Calculated properties

| Crystal | Symmetry | System | Method | Remark | Result | expt. |
|---|---|---|---|---|---|---|
| trigonal InPN2 | P3m1 | using the InBN2 cell parameters | PBEsol | - | average nearest-neighbor distance 1.771 Å; average distance from the P site to its first coordination shell 1.609 Å | - |
| YSbTe2Se | - | 2D form | HSE06 | doubtful | E_vac − E_VBM 6.37 eV | - |
| hexagonal MoFeCo2P2 (molybdenum iron cobalt phosphide) | P-62m | +3% uniaxial deformation along [0001] | r2SCAN | doubtful | energy relative to the unstrained structure 8.027 meV atom⁻¹; axial stress under uniaxial loading (tensile positive) 7.234 GPa | - |
| rocksalt ScAs | - | - | r2SCAN | - | mean atomic volume 20.6 A^3/atom | volume 20.39 Å³/atom (diffraction) |
| orthorhombic ordered SrHf0.5Ti0.5O3 | Pmm2 | - | revPBE | - | electron effective mass 1.53 mₑ | - |
| CaTiO2S | P3m1 | - | MACE-MPA-0 (machine-learned potential) | - | elastic stiffness coefficient c44 74.62 GPa; Voigt-Reuss-Hill Poisson ratio ν_VRH 0.341; longitudinal acoustic velocity (polycrystalline average) 6.707 km s⁻¹; isotropic aggregate VS 3.294 km s⁻¹; Debye temperature from elastic wave velocities 455.1 K | - |
| gray selenium (Se) | - | - | HSE06 | - | calculated band gap 1.08 eV | band gap 1.8 eV (grey (trigonal)) |
| tetragonal ordered ZnSe0.8Te0.2 | I-4m2 | - | optB88-vdW | - | enthalpy of formation -0.68 eV per atom | - |
| orthorhombic Pd-Ni-Sn compound PdNiSn2 | Pmn21 | - | rSCAN | doubtful: it includes the strain energy of another functional's geometry | enthalpy of formation -0.31 eV per atom | - |
| cubic WRuSi (tungsten ruthenium silicide) | F-43m | - | MACE-MPA-0 (machine-learned potential) | - | lowest Γ-point phonon frequency excluding acoustic modes (imaginary reported as negative) 204.7 cm⁻¹ | - |
| Ti2MoNbRu4 | Pmmm | - | PET-MAD-S 1.6 (machine-learned potential) | - | bulk modulus K 182 GPa | - |
| monoclinic RuIr2NiSi8 (ruthenium iridium nickel silicide) | Cm | - | PET-OMat-S (machine-learned potential) | - | bulk modulus K 168 GPa | - |